{"formula": "Pt3IrGeSi3", "sg": "Pm, monoclinic", "case": "at a pressure of 16 GPa", "xc": "PW91", "average volume per atom [Å3/atom]": 14.5}
{"formula": "SnSiC2", "sg": "Pmm2", "xc": "PBEsol", "average volume per atom [Å3/atom]": 14.7}
{"formula": "zinc selenide ZnSe", "sg": "P42/mnm, tetragonal", "expt.": "ZnSe (F-43m): volume = 22.76 Å³/atom (diffraction)", "xc": "PET-OMat-S (machine-learned potential)", "average volume per atom [Å3/atom]": 24.9}
{"formula": "hafnium tin selenide HfSnSe4", "sg": "C2/m, monoclinic", "case": "under biaxial strain of +1.2% in the (100) plane", "xc": "PET-OMat-S+D3(BJ) (machine-learned potential)", "average volume per atom [Å3/atom]": 25.5}
{"formula": "iron cobalt nickel boride Fe2CoNiB2", "sg": "Cm, monoclinic", "xc": "PBEsol", "average volume per atom [Å3/atom]": 8.6}
{"formula": "Ag9In2Sn intermetallic", "sg": "P-3m1, trigonal", "xc": "WC", "average volume per atom [Å3/atom]": 18.0}
{"formula": "InGa2Sb2As", "sg": "P3m1, trigonal", "case": "under biaxial strain of -0.5% in the (11-20) plane", "xc": "PBEsol", "average volume per atom [Å3/atom]": 28.4}
{"formula": "PbCl2", "sg": "P42/mnm", "expt.": "PbCl2 (Pnma): volume = 25.91 Å³/atom (diffraction)", "xc": "PBEsol", "average volume per atom [Å3/atom]": 32.7}
{"formula": "hafnium zirconium carbide Hf2ZrC3", "sg": "C2/m, monoclinic", "xc": "r2SCAN", "average volume per atom [Å3/atom]": 12.7}
{"formula": "Si2GeSn", "sg": "P3m1, trigonal", "case": "-0.75% [1-100] uniaxial strain", "xc": "GFN1-xTB (tight binding)", "average volume per atom [Å3/atom]": 24.5}
{"formula": "α-BiB3O6", "case": "under biaxial strain of +2.25% in the (100) plane", "expt.": "unstrained BiB3O6 (C2): volume = 11.13 Å³/atom (diffraction)", "xc": "PET-MAD-S 1.6 (machine-learned potential)", "remark": "doubtful: it relaxed to a cell whose proportions differ from the given one's by over 8%", "average volume per atom [Å3/atom]": 11.7}
{"formula": "Pd6GeSi2", "sg": "P-6, hexagonal", "case": "at a pressure of 9 GPa", "xc": "PBEsol", "average volume per atom [Å3/atom]": 13.6}
{"formula": "tantalum tungsten nitride Ta3W3N4", "sg": "P4mm, tetragonal", "xc": "PBEsol", "average volume per atom [Å3/atom]": 11.5}
{"formula": "Ag2Ga", "sg": "P-62m", "xc": "SevenNet-l3i5 (machine-learned potential)", "average volume per atom [Å3/atom]": 17.5}
{"formula": "SiGe", "sg": "P-3m1", "xc": "r2SCAN", "average volume per atom [Å3/atom]": 21.3}
{"formula": "magnesium zinc oxide Mg6ZnO7", "sg": "C2/m, monoclinic", "case": "under biaxial strain of +1% in the (100) plane", "xc": "PBEsol", "average volume per atom [Å3/atom]": 9.5}